Calculated properties

Q: What does SevenNet-0 (machine-learned potential) give for rhombohedral lanthanum cobalt silicide (LaCo2Si) (R-3m, No. 166)?
A: The volume per atom is 17.3 A^3/atom.

Q: What does EAM (force field) give for orthorhombic intermetallic FePtNi2 (Pmm2, No. 25)?
A: The volume per atom is 11.4 A^3/atom.

Q: What does DFT (PBEsol) give for tetragonal intermetallic PdPb2 (I4/mcm, No. 140) (at 0.5 GPa)?
A: The volume per atom is 22.8 A^3/atom.
In experiments on PdPb2 (I4/mcm) at ambient pressure, the volume is 22.95 Å³/atom (diffraction).

Task: estimate the DFT (PBEsol) result for tetragonal calcium strontium titanium oxide (CaSrTi2O6) (P4/mmm, No. 123).
Answer: volume per atom 11.6 A^3/atom

Q: What does MACE-MPA-0 (machine-learned potential) give for rhombohedral intermetallic LuV (R-3m, No. 166) (remark: not the ground state)?
A: The volume per atom is 21.6 A^3/atom.

Q: What does optB88-vdW give for trigonal TiAsCl (P3m1, No. 156) (+3% biaxial strain in the (0001) plane)?
A: The volume per atom is 22.9 A^3/atom.

Task: estimate the DFT (PBEsol) result for rhombohedral CrTiCN (R3m, No. 160) (-2% biaxial strain in the (0001) plane) (remark: not the ground state).
Answer: volume per atom 8.7 A^3/atom

Task: estimate the DFT (PBE) result for ZnSnO3 (R32).
Answer: volume per atom 11.9 A^3/atom

Task: estimate the DFT (PBE) result for tetragonal strontium hafnium vanadium oxide (Sr3HfVO7) (I4mm, No. 107).
Answer: volume per atom 13.9 A^3/atom

Q: What does PET-OMat-S (machine-learned potential) give for monoclinic cadmium zinc oxide (CdZn2O3) (Cm, No. 8) (+0.75% uniaxial strain along [100])?
A: The volume per atom is 13.8 A^3/atom.

Q: What does BKS (force field) give for alpha-cristobalite silica (P41212, No. 92)?
A: The volume per atom is 13.2 A^3/atom.
In experiments on it, the volume is 14.11 Å³/atom (10 K, diffraction).

Task: estimate the WC result for calcite-type scandium borate.
Answer: volume per atom 9.9 A^3/atom
Measurements on it find a volume of 9.93 Å³/atom (diffraction).

Q: What does DFT-LDA give for monoclinic niobium tungsten silicide (NbWSi4) (C2/m, No. 12)?
A: The volume per atom is 13.7 A^3/atom.

Q: What does SevenNet-0 (machine-learned potential) give for orthorhombic intermetallic MnCoNi2 (Pmmm, No. 47) (-1% uniaxial strain along [100])?
A: The volume per atom is 11.1 A^3/atom.

Task: estimate the DFT (PBE) result for HfNbC2 (Fd-3m).
Answer: volume per atom 11.9 A^3/atom

Task: estimate the PET-OMat-S (machine-learned potential) result for rhombohedral YInAlGaO6 (R3, No. 146) (+0.5% biaxial strain in the (0001) plane).
Answer: volume per atom 11.2 A^3/atom